Calculated properties

We ran PBE0 on CsAuF4 [Immm, no. 71] and found that its calculated least direct gap is 5.81 eV, its density is 5.52 g/cm³ and its energy above competing phases is 15 meV/atom. In experiments on Sr5Ta4O15 (P-3m1), the band gap is 4.75 eV (powder) and the band gap is 4.51 eV (powder, optical absorption). When Sr5Ta4O15 [P-3m1, no. 164] is calculated with HSE06 hybrid DFT, the calculated least direct gap is 4.61 eV, the calculated band gap with spin-orbit coupling is 4.47 eV, the density is 7.27 g/cm³ and the energy above competing phases is 15 meV/atom. When Ga3O3(AsO4) [R3m, no. 160] is calculated with HSE06 hybrid DFT, the calculated least direct gap is 4.73 eV. When CsNaS [P4/nmm, no. 129] is calculated with HSE06 hybrid DFT, the calculated least direct gap is 3.73 eV. We ran HSE06 hybrid DFT on BeZnGe2As4 [I-4, no. 82] and found that its calculated least direct gap is 1.59 eV and its calculated band gap with spin-orbit coupling is 1.19 eV. When Ra2Sn [Pnma, no. 62] is calculated with HSE06 hybrid DFT, the calculated least direct gap is 0.24 eV, the density is 6.49 g/cm³ and the energy above competing phases is -47 meV/atom. When Sr3Ga2As4 [C2/c, no. 15] is calculated with HSE06 hybrid DFT, the calculated least direct gap is 1.47 eV. When InCr3Re2Se8 [R-3m, no. 166] is calculated with HSE06 hybrid DFT, the calculated least direct gap is 0.11 eV. We ran HSE06 hybrid DFT on TlTeI3 [P21/c, no. 14] and found that its calculated least direct gap is 1.94 eV, its density is 5.08 g/cm³ and its energy above competing phases is 41 meV/atom. We ran HSE06 hybrid DFT on Zn3GaAlO6 [R3m, no. 160] and found that its calculated least direct gap is 3.08 eV. We ran HSE06 hybrid DFT on SrFeTeO6 [C2, no. 5] and found that its calculated least direct gap is 2.20 eV. We ran HSE06 hybrid DFT on stannite Cu2CdSiTe4 and found that its calculated least direct gap is 1.32 eV. We ran HSE06 hybrid DFT on AgCl2 [P-1, no. 2] and found that its calculated least direct gap is 0.60 eV. We ran HSE06 hybrid DFT on Zn2Ge2As3P [C2, no. 5] and found that its calculated least direct gap is 1.35 eV. We ran HSE06 hybrid DFT on Ra5MoN5 [C2/m, no. 12] and found that its calculated least direct gap is 0.42 eV. We ran HSE06 hybrid DFT on Ca2Ge3O8 [C2/m, no. 12] and found that its calculated least direct gap is 5.45 eV. In experiments on Sr3GaN3 (P63/m), the density is 4.616 g/cm³ (hexagonal, 235 K, X-ray density). When Sr3GaN3 [P63/m, no. 176] is calculated with HSE06 hybrid DFT, the calculated least direct gap is 1.55 eV, the density is 4.65 g/cm³ and the energy above competing phases is -21 meV/atom. When Dy2(SeO4)3 [Pbcn, no. 60] is calculated with HSE06 hybrid DFT (remark: 4f levels left out), the calculated least direct gap is 6.37 eV and the calculated band gap with spin-orbit coupling is 6.36 eV. Experimentally, ZnIn2Se4 (I-4) has a smallest direct gap of 1.82 eV (thiogallate, 300 K, optical). When defect chalcopyrite ZnIn2Se4 is calculated with HSE06 hybrid DFT, the calculated least direct gap is 1.94 eV. As measured, NdGaO3 (Pnma) has a smallest direct gap of 6.29 eV (generalized ellipsometry). When NdGaO3 [Pnma, no. 62] is calculated with HSE06 hybrid DFT (remark: 4f levels left out), the calculated least direct gap is 5.67 eV. When Bi2Si3O9 [P63/m, no. 176] is calculated with HSE06 hybrid DFT, the calculated least direct gap is 5.09 eV. We ran HSE06 hybrid DFT on CdZn4Se4S [R3m, no. 160] and found that its calculated least direct gap is 2.22 eV, its density is 5.07 g/cm³ and its energy above competing phases is 15 meV/atom. When Al2TeSe [R3m, no. 160] is calculated with HSE06 hybrid DFT, the calculated least direct gap is 2.06 eV. When KGe [I41/acd, no. 142] is calculated with HSE06 hybrid DFT, the calculated least direct gap is 1.74 eV. We ran HSE06 hybrid DFT on NaLaScSbO6 [Pc, no. 7] and found that its calculated least direct gap is 5.79 eV, its calculated band gap with spin-orbit coupling is 5.73 eV, its density is 5.62 g/cm³ and its energy above competing phases is 10 meV/atom. Experimentally, Ag0.5In0.5ZnS2 (alloy) has an optical gap of 1.95 eV (solid solution of ZnS and AgInS2). We ran HSE06 hybrid DFT on AgZn2InS4 [I-4] and found that its calculated least direct gap is 2.10 eV, its calculated band gap with spin-orbit coupling is 2.09 eV, its density is 4.51 g/cm³ and its energy above competing phases is 13 meV/atom. When Cu2MgSiSeS3 [Pmn21] is calculated with HSE06 hybrid DFT, the calculated least direct gap is 2.77 eV. When TiSn(BO3)2 [R-3] is calculated with HSE06 hybrid DFT, the calculated least direct gap is 3.43 eV, the calculated band gap with spin-orbit coupling is 3.34 eV, the density is 4.22 g/cm³ and the energy above competing phases is 77 meV/atom. When LaAgOTe [P4/nmm, no. 129] is calculated with HSE06 hybrid DFT, the calculated least direct gap is 2.39 eV, the density is 7.25 g/cm³ and the energy above competing phases is -12 meV/atom. We ran HSE06 hybrid DFT on In2AsP [P-4m2, no. 115] and found that its calculated least direct gap is 0.89 eV. When Pr2Ti2O7 [P21] is calculated with HSE06 hybrid DFT (remark: 4f levels left out), the calculated least direct gap is 4.52 eV and the calculated band gap with spin-orbit coupling is 4.51 eV. We ran HSE06 hybrid DFT on GdVO4 [I41/a] and found that its calculated least direct gap is 4.48 eV.